SnGe4Si7 (Cm), +2.25% uniaxial strain along [010], other dimensions held
functional: GFN1-xTB (tight binding)
remark: doubtful: the gap is so narrow that the bands may be inverted
hole mass (harmonic mean over directions): 0.212 m_e

Ru2CTe (Pmn21), -1.6% biaxial strain in the (001) plane
functional: DFT-PBE
density of states within about 0.2 eV of the Fermi level: 0.595 states/eV per atom
energy relative to the unstrained cell: 5.838 meV/atom
mean in-plane stress, positive in tension: -3.580 GPa

NbLi2AsO6 (R3)
functional: DFT-PBEsol
energy of formation: -2.12 eV/atom

Na3As-type Na3Sb
functional: DFT (LDA)
volume: 27.4 Å³/atom
experiment: volume 29.48 Å³/atom (diffraction)

Zr2SrBaO6 (Imm2)
functional: BLYP
remark: doubtful
hole mass (harmonic mean over directions): 2.391 m_e

LiSiNO (Pca21), -3.6% uniaxial strain along [010], other dimensions held
functional: PBE+D3
hole mass (harmonic mean over directions): 2.260 m_e

TaSbS5 (I4mm)
functional: DFT-PBEsol
volume: 33.0 Å³/atom

antiperovskite PdFe3N
functional: DFT-PBEsol
volume: 11.0 Å³/atom